Formula & Space group & Case & Method & Remark & Result & experiment \\
\hline
zinc-blende InP(110) slab & F$\bar{4}$3m & film thickness 6.2 Å & WC & - & E$_{vac}$ − E$_{VBM}$ 5.2 eV & ionisation energy 5.69 eV ((110) face, photoelectric threshold) \\
ScBiTe$_3$ & - & neutral antisite scandium on the bismuth sublattice (Sc$_{\mathrm{Bi}}$) in a sheet, 35-atom host supercell & N12 & doubtful & E$_{vac}$ − E$_{VBM}$ 5.5 eV & - \\
ScAgSe$_2$(10$\bar{1}$0) slab & P$\bar{3}$m1 & film thickness 13.4 Å & PBEsol & - & calculated bandgap energy 0.6 eV & - \\
HfPtSe$_2$Te$_2$ & Cm & - & LDA & doubtful: it includes the strain energy of another functional's geometry & ΔE$_f$ -0.7 eV atom⁻¹ & - \\
WMoNbC$_3$ & Pm & - & r2SCAN & - & average volume per atom 11 A^3/atom & - \\
TaAu$_5$(10$\bar{1}$0) slab & P$\bar{6}$2m & film thickness 4.3 Å & EAM (force field) & - & surface energy 1.0 J m⁻² & - \\
Ti$_5$Se$_4$ & I4/m & iridium replacing titanium (Ir$_{\mathrm{Ti}}$) (12-fold site), 1 of 15 replaced & PBEsol & - & N(E) within ~0.4 eV of E$_F$ 0.735 states/eV per atom & - \\
InAl3As2Sb2 & P-4m2 & neutral As vacancy, 32-atom cell & r2SCAN & - & mean outward relaxation of the nearest neighbours around the defect -0.243 Å; maximum host-atom displacement 0.532 Å & - \\
MnFe$_2$Ni$_2$ & P4/mmm & chromium replacing iron (Cr$_{\mathrm{Fe}}$) (next to 4 Fe, 4 Mn and 4 Ni), 12.5% Cr substitution & MS0 & doubtful: the run may have ended in a false, metastable or unconverged electronic or spin state & N(E) within ~0.4 eV of E$_F$ 0.666 states/eV per atom; spin polarization around the Fermi energy -42.22 %; total spin magnetic moment of the cell 39.77 μB & - \\
Ag$_3$CdHg$_2$P$_3$S$_{12}$ & C2 & - & PBEsol & - & average volume per atom 24 A^3/atom & - \\
AuCuIn & I4mm & - & LDA & - & N(E) within ~0.4 eV of E$_F$ 0.301 states/eV per atom & - \\
LaIrAl2 & R3m & (11-20) surface, 4.4 Å film & vdW-DF & doubtful: it includes the strain energy of another functional's geometry & surface energy 1.2 J m⁻² & - \\